Simulation summary

formula	symmetry	case	functional	remark	result	expt.
KNa2Cl3	Immm, no. 71	under uniaxial strain of +1% in the [100] direction	DFT (LDA)	-	energy difference ΔE with respect to the unstrained lattice 0.228 meV per atom; uniaxial stress (+ tensile, − compressive) 0.317 GPa	-
Ba4SnZr5O15	Cmmm, no. 65	-	DFT-PBE	-	CBM effective mass 0.89 m0	-
MgCdZn2S4	Cm, no. 8	-	MACE-MPA-0 (machine-learned potential)	without LO-TO splitting	maximum zone-center phonon frequency (no LO-TO splitting) 329 cm-1	-
Zn5S2SeTe2	F222, no. 22	-	DFT (LDA)	-	volume per atom 22.6 Å³ per atom	-
SnPb3SSe2Te	Fmm2, no. 42	-	PET-OMat-S (machine-learned potential)	-	formation enthalpy -0.47 eV/atom	-
Si2GeO6	C222	-2% uniaxial strain along [100]	rigid-ion Morse (force field)	-	volume per atom 14.8 Å³ per atom	-
BN	Fmm2	+4.5% biaxial strain in the (010) plane, other dimensions held	HSE03	-	calculated electronic band gap 4.13 eV	unstrained BN (hexagonal, P63/mmc): band gap 6.0 eV
NiAs-type beryllium telluride	P63/mmc, no. 194	-	DFT-PBE	-	electronic DOS in a window of about ±0.2 eV centered on the Fermi energy 0.117 states/eV per atom; relative energy vs. the wurtzite polymorph 409.1 meV per atom	-
SiO2 (silicon(IV) oxide)	C2/c, no. 15	uniaxial ε_[100] = -2.25%, ε_⊥ = 0	DFT-r2SCAN	-	CBM effective mass 0.53 m0	SiO2 (amorphous): electron mass 0.5 m_e (film, tunnelling effective mass, thermally grown thin oxide, Fowler-Nordheim tunnelling)
HgInAlTe4	I-4, no. 82	uniaxial ε_[110] = +2.4%, ε_⊥ = 0	DFT-PBEsol	-	energy difference ΔE with respect to the unstrained lattice 2.874 meV per atom; uniaxial stress (+ tensile, − compressive) 1.238 GPa	-
Cd3PAs	Pmm2, no. 25	-	PET-OMAD-S (machine-learned potential)	-	formation enthalpy 0.04 eV/atom	-
tetragonal lead(II) titanate	P4mm, no. 99	under biaxial strain of +1.6% in the (001) plane	DFT-PBEsol	-	calculated electronic band gap 1.64 eV	-
W2MoO9	Cmmm, no. 65	under biaxial strain of +3.6% in the (001) plane	DFT-PBE	-	volume per atom 16.2 Å³ per atom	-
NiHgF3	Pm-3m	spins alternating (111) planes	DFT (LDA)	-	volume per atom 11.9 Å³ per atom	-
face-centered cubic platinum	-	-	optB88-vdW	-	electronic DOS in a window of about ±0.2 eV centered on the Fermi energy 1.890 states/eV per atom; average electron speed at the Fermi level 4.083 10⁵ m/s; Voigt–Reuss–Hill shear modulus 55.86 GPa; E_Hill 155.8 GPa; elastic stiffness constant C11 303.0 GPa; elastic stiffness constant C12 218.1 GPa	shear modulus 64 GPa (approximate, depends on sample preparation), Young's modulus 170 GPa (fcc, 293 K), C11 347 GPa (fcc), C12 254 GPa (extrapolated to 0 K)
cubic BaTiO3	Pm-3m	-	DFT-PBE	-	CBM effective mass 0.58 m0	BaTiO3 (P4mm): electron mass 6.5 m_e
HfTi4V2N7	R3m	-	GFN1-xTB (tight binding)	doubtful: it relaxed to a cell whose proportions differ from the given one's by over 8%	volume per atom 8.7 Å³ per atom	-
BeSiN2	P-6m2	-	DFT (LDA)	-	volume per atom 9.2 Å³ per atom	BeSiN2 (Pna21): volume 8.36 Å³/atom (diffraction)
C15 TiCo2	Fd-3m, no. 227	under uniaxial strain of -1.5% in the [001] direction	DFT-PBEsol	-	ρ 7.829 g cm⁻³; ⟨d_NN⟩ 2.436 Å; minimum first-shell distance around Co 2.309 Å; d_max from Co to its first coordination shell 2.332 Å; average Poisson strain 0.489 %	-
cubic rubidium germanium triiodide	-	at a pressure of 2 GPa	GW (G₀W₀@PBE)	-	calculated electronic band gap 0.74 eV	-
HfZrSi2O8	C222	on the lattice of HfZrTi2O8	DFT-PBEsol	-	⟨d_NN⟩ 1.891 Å; mean Si-site bond distance (CN = 6) 1.905 Å	-
ScPtSn2	P4/mmm, no. 123	-	MACE-MPA-0 (machine-learned potential)	-	Voigt–Reuss–Hill shear modulus 20.58 GPa; E_Hill 57.35 GPa; elastic stiffness constant C11 101.1 GPa; elastic stiffness constant C12 89.51 GPa; elastic stiffness constant C13 75.22 GPa; elastic stiffness constant C33 126.3 GPa	-
K3ClI2	P-3m1, no. 164	-	MACE-MPA-0 (machine-learned potential)	without LO-TO splitting	maximum zone-center phonon frequency (no LO-TO splitting) 161 cm-1	-
YNi2P2	I4/mmm, no. 139	-	DFT-PBEsol	-	lowest ω_opt(Γ) (< 0 if imaginary) 144.0 cm-1	-
W2SSeTe2	P3m1	at 2 GPa	r²SCAN+rVV10	-	volumetric change -3.932 %	-
BaSrTiSnO6	F-43m	-1.5% biaxial strain in the (001) plane	PET-MAD-S 1.6 (machine-learned potential)	-	volume per atom 12.8 Å³ per atom	-
MgZnAl4O8	F-43m, no. 216	under uniaxial strain of -3% in the [001] direction	PBE0@PBE	-	calculated minimum direct band gap 6.946 eV	-
HgO	F-43m	-	WC	-	volume per atom 17.4 Å³ per atom	HgO (Imm2): volume 16.13 Å³/atom (diffraction)
Pb2ZrTiO6	Pmm2	-	vdW-DF	-	formation enthalpy -2.64 eV/atom	-
GeSiCSn	P3m1, no. 156	-	optB88-vdW	doubtful: it includes the strain energy of another functional's geometry	formation enthalpy 0.43 eV/atom	-
Rb4ZrPtBr12	P-3m1, no. 164	-	DFT-HSE06	-	calculated minimum direct band gap 2.521 eV	-
SrMnOF4	Fdd2, no. 43	-	DFT-r2SCAN	-	maximum atom-resolved spin moment 2.650 μ_B	-